Computed values

When rhombohedral AlInSb2 (R3m) is calculated with PBE+D3, the volume is 32.8 Å³ per atom.
When Ba3CdF8 (Pm) (-1.2% uniaxial strain along [100]) is calculated with PBEsol, the longest distance from Ba to its first shell of neighbours is 3.034 Å and the mean transverse strain is 0.334 %.
We ran PBEsol on tetragonal Ag2Te (I4/mmm) and found that its formation energy is 0.05 eV per atom. Measurements on Ag2Te (P21/c) find a formation enthalpy of -37.3 kJ/mol.
When In8P3As5 (P2) is calculated with r2SCAN, the hole mass (harmonic mean over directions) is 0.079 m_e.